Computed values

Calculations on Rb₅AgTe₃ (P6̄2m) (under 2 GPa pressure) with LDA yield a hole effective mass (harmonic mean over directions) of 1.130 m_0.
Calculations on HfSn₃O₈ (P4̄m2) with GW (G0W0 from PBE) yield a calculated minimum direct energy gap of 2.206 eV.
Calculations on body-centered cubic Nb with PBE yield a D(E) averaged from about 0.2 eV below to about 0.2 eV above E_F of 1.526 states/eV per atom and an average Fermi velocity of 5.570 10⁵ m/s.
With MACE-MPA-0 (machine-learned potential), we obtain for CdZnS2 (P3m1) a bulk modulus B of 57 GPa.
Measurements on unstrained InP (F-43m) find a volume of 25.27 Å³/atom (diffraction). With PET-OMat-S+D3(BJ) (machine-learned potential), we obtain for wurtzite InP (P6₃mc) (-3% biaxial strain parallel to (112̄0)) an atomic volume of 24.7 Å³/atom.
With rev-vdW-DF2, we obtain for CoNiGeSi (Pmm2) (remark: doubtful: it relaxed to a cell whose proportions differ from the given one's by over 8%) an atomic volume of 12.3 Å³/atom.
With GLLB-SC, we obtain for SnZn₂S₃ (P3m1) a hole effective mass (harmonic mean over directions) of 0.567 m_0.
Calculations on FeInO3 (R32) (at 4 GPa) with HSE06 yield a calculated VBM–CBM gap of 3.78 eV.
Calculations on TiTaCo₃Al₃ (Pmm2) with EAM (force field) (remark: doubtful: it relaxed to a cell whose proportions differ from the given one's by over 8%) yield a shear modulus (VRH average) of 35.30 GPa, a modulus of elasticity (Hill average) of 97.65 GPa, a Poisson's ratio (Voigt–Reuss–Hill average) of 0.383, an aggregate compressional wave velocity V_P of 5.176 km s⁻¹, a v_t (polycrystal) of 2.253 km s⁻¹ and an elastic Debye temperature θ_D of 310.5 K.
Experiment gives TiNi (Pm-3m) a Young's modulus of 83 GPa (austenite, approximate), a C11 of 180 GPa (B2), a C12 of 150 GPa (B2) and a C44 of 40 GPa (B2). Experiment gives TiNi (phase not stated) a shear modulus of 27 GPa (parent (austenite) phase). With MACE-MPA-0 (machine-learned potential), we obtain for B2 TiNi (Pm3̄m) a shear modulus (VRH average) of 21.32 GPa, a modulus of elasticity (Hill average) of 60.85 GPa, an elastic stiffness constant C11 of 146.7 GPa, an elastic stiffness constant C12 of 134.7 GPa and an elastic stiffness constant C44 of 46.24 GPa.
With rVV10, we obtain for TiPBr (P6̄m2) (-0.75% biaxial strain parallel to (0001)) a unit cell dimension a of 3.657 Å, a length of lattice vector c of 12.02 Å, a calculated density of 3.788 g/cm³, a nearest-neighbor distance averaged over all atoms of 2.532 Å, a shortest bond length from Br to its first coordination sphere of 2.690 Å and a distance from bromine to the furthest atom in its first coordination sphere of 2.690 Å.
When BaTe (Fm-3m) is measured, a = 6.99 Å (rock-salt, 298 K) and the density is 5.13 g/cm³ (298 K). Calculations on NaCl-type BaTe with PBE yield a unit cell dimension a of 7.064 Å, a calculated density of 4.992 g/cm³ and a nearest-neighbor distance averaged over all atoms of 3.532 Å.